Q: What does PBE give for a substitutional Bi impurity at the Se site (site 2 of 2) in KSbSe₂ in P2/c, no. 13 (1 in 16)?
A: The lattice constant a is 6.658 Å, the lattice constant b is 6.731 Å, the lattice constant c is 13.62 Å, the mean distance from the doped site to its nearest neighbour is 2.947 Å and the change in volume per atom is 1.954 %.

Q: What does PBEsol give for ZrTiN₂ in Pmmn, no. 59?
A: The density of states within about 0.2 eV of the Fermi level is 0.334 states/eV per atom.

Task: estimate the r2SCAN result for a substitutional Fe impurity at the Ge site (site 2 of 2) in SnGe₂N₄ in Cc, no. 9 (12.5% Fe).
Answer: net spin moment of the cell 4 μB and largest spin moment on one atom 3.731 μB

Q: What does PET-MAD-S 1.6 (machine-learned potential) give for TiWN in P3m1, no. 156?
A: The shear modulus (Hill average) is 89.64 GPa, the Young's modulus (Hill average) is 242.2 GPa, the elastic constant C11 is 442.3 GPa, the elastic constant C12 is 180.2 GPa, the elastic constant C13 is 198.7 GPa and the elastic constant C33 is 395.6 GPa.

Task: estimate the PBEsol result for a neutral Re vacancy in Re2Al in I4/mmm (27-atom cell, Al-rich).
Answer: formation energy 2.75 eV

Task: estimate the PBE result for Ag3Sb in Pmmn.
Answer: volume 19.9 Å³ per atom
Measurements on it find a volume of 19.03 Å³/atom (diffraction).

Task: estimate the PBE result for the NaCl-type LaSe (110) surface (12.8 Å film) (remark: doubtful: it includes the strain energy of another functional's geometry).
Answer: surface energy 0.91 J/m²

Task: estimate the r2SCAN result for the Nb₂O₅ (010) surface in Pmmn, no. 59 (19.5 Å film).
Answer: mean distance to the nearest neighbour 1.859 Å, distance between the film's outermost nuclei 17.49 Å and shortest distance between two atoms 1.780 Å

Q: What does MACE-MPA-0 (machine-learned potential) give for the (100) surface of Ag2ZnSiSe4 in I-4 (12.0 Å film)?
A: The surface energy is 0.40 J/m².

Task: estimate the PBEsol result for the (001) surface of γ-TiCu in P4/nmm (17.5 Å film).
Answer: surface energy 2.72 J/m²

Q: What does PBEsol give for the Fe (111) surface in Fm3̄m, no. 225 (3.9 Å film)?
A: The mean distance to the nearest neighbour is 2.291 Å, the distance between the film's outermost nuclei is 1.822 Å and the shortest distance between two atoms is 2.291 Å.

Q: What does PBE give for MgZnGe2O6 in R3?
A: The volume is 10.2 Å³ per atom.

Q: What does HSE06 give for a substitutional P impurity at the Se site (site 1 of 2) in SnPtS₂Se₂ in P3m1, no. 156 (1 in 8) (remark: doubtful)?
A: The net spin moment of the cell is 1 μB.

Task: estimate the PET-OMAD-S (machine-learned potential) result for defect chalcopyrite ZnGa2Te4 in I-4.
Answer: volume 29.5 Å³ per atom

Q: What does PBEsol give for the YSc (112̄0) surface in P6̄m2, no. 187 (3.4 Å film)?
A: The surface energy is 1.27 J/m².

Task: estimate the LDA result for the W₂Mo (110) surface in Cmme, no. 67 (3.8 Å film).
Answer: density of states within about 0.2 eV of the Fermi level 1.082 states/eV per atom

Q: What does r²SCAN+rVV10 give for MgCdZn₈Se₁₀ in Pm, no. 6?
A: The hole mass (harmonic mean over directions) is 0.339 m_e.

Q: What does vdW-DF2 give for the KCaCO₃F (112̄0) surface in P6̄m2, no. 187 (10.3 Å film)?
A: The calculated band gap is 3.92 eV.

Task: estimate the r2SCAN result for the MoRu₃ (0001) surface in P6₃/mmc, no. 194 (6.4 Å film).
Answer: density of states within about 0.2 eV of the Fermi level 1.137 states/eV per atom

Q: What does PBE give for the (010) surface of Mg2STe in Cm (4.3 Å film)?
A: The electron affinity is 3.02 eV.

Task: estimate the AM05 result for Li₈Ag₄Bi₃Sb in P4̄3m, no. 215 (remark: doubtful: it includes the strain energy of another functional's geometry).
Answer: energy of mixing from Li2AgBi and Li2AgSb in the F-43m structure 1.645 meV/atom

Task: estimate the revPBE result for the hcp Zn (0001) surface in P6₃/mmc, no. 194 (20.9 Å film).
Answer: density of states within about 0.2 eV of the Fermi level 0.190 states/eV per atom

Task: estimate the PBEsol result for Li₃InCo₂O₆ in C2/m, no. 12 (remark: doubtful).
Answer: mean electronic relative permittivity 6.903 and long-wavelength refractive index (mean over directions) 2.627

Task: estimate the PBE result for the ScGaO₃ (100) surface in Pnma, no. 62 (5.4 Å film).
Answer: mean distance to the nearest neighbour 1.913 Å, distance between the film's outermost nuclei 4.466 Å and shortest distance between two atoms 1.879 Å

Task: estimate the PBE result for Ti2CdPb in Pmmm.
Answer: lattice constant a 3.080 Å, lattice constant b 4.242 Å and lattice constant c 6.086 Å

Q: What does r2SCAN give for Al2CO in R3m (remark: doubtful: it includes the strain energy of another functional's geometry)?
A: The formation energy is -1.24 eV per atom.

Task: estimate the PBEsol result for a neutral native Ga interstitial in In₃Ga₂AlAs₆ in P3m1, no. 156 (36-atom cell).
Answer: largest shift of a host atom 0.358 Å

Q: What does LDA give for CoGa₃ in P4₂/mnm, no. 136?
A: The density of states within about 0.4 eV of the Fermi level is 0.413 states/eV per atom.

Task: estimate the r²SCAN+rVV10 result for the (010) surface of TaWMo2Si8 in Cmm2 (7.9 Å film).
Answer: density of states within about 0.2 eV of the Fermi level 0.383 states/eV per atom

Task: estimate the PBE result for BaI2 in P-62m.
Answer: calculated widest gap near the Fermi level 3.075 eV and calculated gap between filled and empty levels 3.075 eV

Task: estimate the r2SCAN result for the Hf₂V₂CN₃ (010) surface in C2/m, no. 12 (4.6 Å film) (remark: doubtful: it includes the strain energy of another functional's geometry).
Answer: surface energy 2.86 J/m²

Task: estimate the rev-vdW-DF2 result for the Li₃Al₂ (101̄1) surface in R3̄m, no. 166 (11.1 Å film).
Answer: density of states within about 0.2 eV of the Fermi level 0.311 states/eV per atom